Calculated properties

Q: What does rigid-ion Morse (force field) give for O4TiZr (I41/a)?
A: The cell volume per atom is 11.0 Å³ per atom.

Task: estimate the PBEsol result for cubic barium metastannate.
Answer: cell volume per atom 14.1 Å³ per atom
In experiments on it, the volume is 13.87 Å³/atom (diffraction).

Q: What does Tersoff (force field) give for CSi7 (Cm)?
A: The cell volume per atom is 17.1 Å³ per atom.

Task: estimate the PET-OMAD-S (machine-learned potential) result for Ba3Sr (Fm-3m).
Answer: cell volume per atom 56.2 Å³ per atom